First-principles data

| compound | symmetry | functional | remark | result | experiment |
|---|---|---|---|---|---|
| V3Fe7O16 | Cm | r²SCAN+U | - | formation enthalpy -1.9 eV atom⁻¹ | - |
| CdHgSiTe4 | I-4 | r²SCAN | - | V/N 33 Å³ per atom | - |
| Ba2AcBiO6 | P21/c | HSE | - | calculated minimum direct energy gap 3.85 eV | - |
| ScLiCl2 | P63/mmc | r²SCAN+rVV10 | - | total magnetic moment per atom 0.0 μB/atom | - |
| Gd3H2O2Cl2 | P-3m1 | GGA-PBE | - | V/N 19 Å³ per atom | - |
| CuPb2F6 | I4/mmm | r²SCAN | - | ρ_calc 8.07 g/cm^3; decomposition energy (negative if stable) 9 meV per atom; atomisation energy per atom 3.95 eV atom⁻¹; DOS at EF 0.09 per eV per atom | - |
| NO (nitric oxide) | P21/m | r²SCAN+D4 | - | formation enthalpy 0.3 eV atom⁻¹ | - |
| MoBaF5 | C2/c | r²SCAN+U | - | V/N 20 Å³ per atom | - |
| Ga2CoLi | Fm-3m | r²SCAN | - | modulus of elasticity in shear 58.4 GPa; E-modulus 151 GPa | - |
| Na3YBr6 (sodium yttrium bromide) | P-31m | GGA-PBE | - | V/N 35 Å³ per atom | - |
| CuLi4Cl5 | C2/m | r²SCAN | - | formation enthalpy -1.7 eV atom⁻¹ | - |
| Fe3O4 (iron(II,III) oxide) | Imma | r²SCAN | - | V/N 10 Å³ per atom | Fe3O4 (Fd-3m): volume = 10.58 Å³/atom (diffraction) |
| KBH4 (potassium borohydride) | P4/nmm | GGA-PBE | - | ρ_calc 1.23 g/cm^3; decomposition energy (negative if stable) 32 meV per atom; atomisation energy per atom 3.07 eV atom⁻¹ | KBH4 (Fm-3m): density = 1.17 g/cm³ |
| Fe6Li7O12F | R-3 | r²SCAN+U | - | largest site-resolved magnetic moment 3.94 Bohr magnetons; volume magnetization μ0M 0.00 T; energetic preference for ferromagnetism over the lowest-lying alternative ordering -84.7 meV per magnetic atom | - |
| h-boron nitride | - | r²SCAN+rVV10 | - | formation enthalpy -1.4 eV atom⁻¹ | formation enthalpy = -254 kJ/mol (hexagonal (graphite-like)) |
| Ni2AgLiF6 | Immm | GGA-PBEsol | - | V/N 11 Å³ per atom | - |
| Cr2MoSi6 | I4/mmm | r²SCAN | - | bulk elastic modulus 215 GPa | - |
| Fr2TeAt6 | Fm-3m | r²SCAN+rVV10 | - | formation enthalpy -0.8 eV atom⁻¹ | - |
| EuOs4B4 | P42/nmc | GGA-PBE | - | total magnetic moment per atom 0.0 μB/atom | - |
| CeRu6B3 | P-6 | r²SCAN | the magnetic order is undecided | largest site-resolved magnetic moment 0.12 Bohr magnetons; volume magnetization μ0M 0.05 T; unsigned degree of spin polarisation at EF 1 %; energetic preference for ferromagnetism over the lowest-lying alternative ordering 0.0 meV per magnetic atom | - |
| CoO (cobalt(II) oxide) | P42/mnm | r²SCAN+U | - | largest site-resolved magnetic moment 2.45 Bohr magnetons; volume magnetization μ0M 0.00 T; energetic preference for ferromagnetism over the lowest-lying alternative ordering -52 meV per magnetic atom | CoO (rock salt, Fm-3m): ordered moment = 3.8 μB (for Co) |
| Na5Cs4Sb3 | P-43m | r²SCAN+rVV10 | - | total magnetic moment per atom 0.0 μB/atom | - |
| K3MnO4 | I-42m | r²SCAN+U | - | calculated band gap 2.4 eV | - |
| CsRbKP | P63mc | r²SCAN | - | formation enthalpy -0.3 eV atom⁻¹ | - |